Computed values

compound; space group; system; experiment; functional; result
fluorite-type SrCl2; Fm-3m; -; band gap = 7.5 eV (Cl K and L2); DD-RSH-CAM; computed smallest direct gap 8.617 eV
HfZrSnO6; I4mm; -; -; hybrid DFT (HSE06); computed smallest direct gap 3.433 eV
CsKZn2As2; P-3m1; -; -; hybrid DFT (HSE06); "computed smallest direct gap 1.042 eV; hole mass (harmonic mean over directions) 0.155 m_e"
cubic antiperovskite Ca3GeO; Pm-3m; +1% biaxial strain in the (001) plane; unstrained Ca3GeO (Imma): band gap = 0.8 eV (powder, diffuse reflectance); HSE12s; computed smallest direct gap 0.421 eV
ordered ZnS0.5Se0.5; R3m; -; -; PBE0@PBE; computed smallest direct gap 3.314 eV
Ga5AlN4P2; R3; -; -; r2SCANh; computed smallest direct gap 1.457 eV
beta-BaB2O4; -; +2% uniaxial strain along [0001]; -; M11; computed smallest direct gap 11.66 eV
NaLiMgZrSe4; P2/m; -1% uniaxial strain along [100]; -; SCAN; computed smallest direct gap 0.846 eV
In3Al2B3P8; P222; -; -; PBEsol+SOC; computed smallest direct gap 0.479 eV
Ga2SeS; -; sheet; -; GLLB-SC; computed smallest direct gap 3.688 eV
K4WO5; I4; -; -; hybrid DFT (HSE06); "computed smallest direct gap 4.780 eV; elastic constant C11 32.87 GPa; elastic constant C12 25.17 GPa; elastic constant C13 22.92 GPa; elastic constant C33 39.11 GPa; elastic constant C44 21.38 GPa"
Li2Ge2S3; C2/m; on the lattice of Li2Ge2Se3; -; MS2; computed smallest direct gap 1.315 eV